First-principles data

Y4SeS2 (space group R-3m) | PBEsol | N(E) within ~0.2 eV of EF 0.567 states/eV per atom | GH 38.08 GPa | VRH Young's modulus 98.31 GPa | elastic modulus C11 138.6 GPa | elastic modulus C12 32.84 GPa | elastic modulus C13 59.02 GPa
SrGaSiH (space group P3m1), under biaxial strain of +1.2% in the (10-10) plane | PBEsol | V/N 19 Å3/atom [expt.: unstrained SrGaSiH (P3m1): volume 19.00 Å³/atom (diffraction)]
WPtSe2Te2 (space group P-3m1) | vdW-DF-C09 | VRH Poisson's ratio 0.259
Sr2Ti2Sb2OF2 (space group I4/mmm) | TPSS (remark: doubtful: it includes the strain energy of another functional's geometry) | formation energy -2.3 eV per atom